compound & symmetry & system & functional & atomic volume [Å³ per atom] & expt. \\
\hline
CsV2Sb2 & C2/m, monoclinic & - & DFT (r2SCAN) & 36.7 & - \\
Al2Se3 & Cc, monoclinic & - & DFT (r2SCAN) & 25.2 & volume 24.63 Å³/atom (diffraction) \\
PdGeTe3 & R-3m, rhombohedral & - & r2SCAN+rVV10 & 25.9 & - \\
Ca2CuO2Cl & R-3m, rhombohedral & - & DFT (r2SCAN) & 18.0 & - \\
Sr7Sn10As12 & C2/m, monoclinic & - & r2SCAN+rVV10 & 28.0 & - \\
Be4HgPo3Te2 & P1 & - & DFT (r2SCAN) & 26.3 & - \\
AuHf4Te8 & P3m1, trigonal & - & DFT (r2SCAN) & 31.2 & - \\
LiAlB8 & Pmn2_1, orthorhombic & - & DFT (r2SCAN) & 8.4 & - \\
TaW4Sb & I4/mmm & - & DFT (r2SCAN) & 19.3 & - \\
NaSr3GaAs2Te2 & P2_1/c, monoclinic & - & r2SCANh & 30.6 & - \\
TaNbSi4 & F222 & - & r2SCAN+rVV10 & 14.5 & - \\
Bi2TeS2 & R-3m, rhombohedral & - & HSE06+D3 & 29.9 & - \\
Li13InNb14O28 & R3, rhombohedral & - & DFT (r2SCAN) & 10.1 & - \\
Ti2V2GaC3 & P63/mmc & - & DFT (r2SCAN) & 11.0 & - \\
O3-NaScO2 & - & - & DFT (r2SCAN) & 11.6 & volume 11.77 Å³/atom (diffraction) \\
ZrNbGa2Al2 & C2/m, monoclinic & - & DFT (r2SCAN) & 17.0 & - \\
Mg7Cd8SnSi16P32 & P2 & no spin & r2SCANh & 21.1 & - \\
half-Heusler FeTiTe & - & - & DFT (r2SCAN) & 16.6 & - \\
KLu2Sc3Ir4Au2 & P4/mmm, tetragonal & - & DFT-PBEsol & 18.8 & - \\
Sn3O4 & P42/mbc & - & r2SCAN+rVV10 & 16.4 & - \\
La3ScMo8Al16 & I4/mmm, tetragonal & - & DFT (r2SCAN) & 17.7 & - \\
Nb2IrB3 & P-3m1, trigonal & - & DFT (r2SCAN) & 11.0 & - \\
CsAg2S2 & I4/mmm, tetragonal & - & DFT (r2SCAN) & 25.8 & - \\
TaMnCu6 & Fm-3m, cubic & - & DFT (r2SCAN) & 13.1 & - \\